CdAlGaS4 in P2; DFT (PBE); a-axis lattice constant 5.637 Å; cell length b 10.30 Å; cell parameter along the c axis 5.640 Å; crystallographic density Dx 3.420 g/cm³; ⟨dNN⟩ 2.327 Å; angle between the a and c axes of the conventional cell 90.00 deg
Ge2NbSi2Ti in C2, no. 5, +1.6% isotropic strain within the (100) plane; DFT (PBE); a-axis lattice constant 4.929 Å; cell length b 8.673 Å; cell parameter along the c axis 5.107 Å; crystallographic density Dx 6.009 g/cm³; ⟨dNN⟩ 2.616 Å; minimum distance from Ge to its nearest neighbors 2.602 Å
C8Ta3Ti4V in C2/m, no. 12, ε_[001] = -2.4%, uniaxial; DFT (r2SCAN); a-axis lattice constant 10.73 Å; cell length b 6.211 Å; cell parameter along the c axis 5.220 Å; crystallographic density Dx 8.900 g/cm³; ⟨dNN⟩ 2.147 Å; minimum distance from Ta to its nearest neighbors 2.172 Å
B20 AlPt in P213, no. 198, 6 GPa; DFT (r2SCAN); a-axis lattice constant 4.833 Å; crystallographic density Dx 13.06 g/cm³; ⟨dNN⟩ 2.582 Å; minimum distance from Pt to its nearest neighbors 2.582 Å; d_max from Pt to its first coordination shell 2.599 Å; volume change -2.702 % [observed: AlPt (FeSi type, P213) at ambient pressure: a = 4.863 Å (powder XRD with LaB6 standard); AlPt (P213) at ambient pressure: density 12.8 g/cm³ (X-ray)]
2H-CuO2Sc, -1.6% isotropic strain within the (0001) plane; DFT (PBE); a-axis lattice constant 3.197 Å; cell parameter along the c axis 11.56 Å; crystallographic density Dx 4.559 g/cm³; ⟨dNN⟩ 1.915 Å; minimum distance from Sc to its nearest neighbors 2.120 Å; d_max from Sc to its first coordination shell 2.120 Å [observed: unstrained CuO2Sc (P63/mmc): a = 3.216, c = 11.407 Å (100 K, diffraction)]
ordered TaW0.5Mo0.5S4 in Pmm2, no. 25, -1% isotropic strain within the (010) plane; r2SCAN+D3(BJ); a-axis lattice constant 3.220 Å; cell length b 12.24 Å; cell parameter along the c axis 5.590 Å; crystallographic density Dx 6.767 g/cm³; ⟨dNN⟩ 2.415 Å; minimum distance from S to its nearest neighbors 2.409 Å
ordered Sn0.5Ge0.5Se2 in I-4, no. 82; DFT (r2SCAN); a-axis lattice constant 6.044 Å; cell parameter along the c axis 9.958 Å; crystallographic density Dx 4.631 g/cm³; ⟨dNN⟩ 2.397 Å
F6NiPt in R-3, no. 148, +1.5% isotropic strain within the (0001) plane; DFT (LDA); a-axis lattice constant 4.839 Å; cell parameter along the c axis 13.26 Å; crystallographic density Dx 6.813 g/cm³; ⟨dNN⟩ 1.929 Å; minimum distance from Ni to its nearest neighbors 1.927 Å; d_max from Ni to its first coordination shell 1.927 Å [observed: unstrained F6NiPt (LiSbF6 type, R-3): density 6.35 g/cm³ (powder); unstrained F6NiPt (R-3): a = 4.93, c = 13.68 Å (diffraction)]